Calculated properties

With GGA-PBEsol, we obtain for AlW2Mo3 (Pm, No. 6) ((100) biaxial strain, ε = -1%) an average volume per atom of 15 A^3/atom.

With WC, we obtain for Mg2ZnO3 (Immm, No. 71) ((010) biaxial strain, ε = -1%) a theoretical bandgap energy of 2.7 eV.

With PBE+D3(BJ), we obtain for bulk Janus 3R-MoSSe (-3% biaxial strain parallel to (0001), zero out-of-plane strain) (remark: without LO-TO splitting) a highest phonon wavenumber at q = 0 (without LO–TO splitting) of 451 1/cm. Measurements on MoSSe (Janus 2H-type monolayer, P3m1) find a highest zone-centre phonon of 441 cm⁻¹ (monolayer, 298 K, Raman).

Calculations on NaCl-type yttrium monophosphide with PBE+SOC yield an electronic density of states near the Fermi level (within about 0.2 eV) of 0.106 states/eV per atom.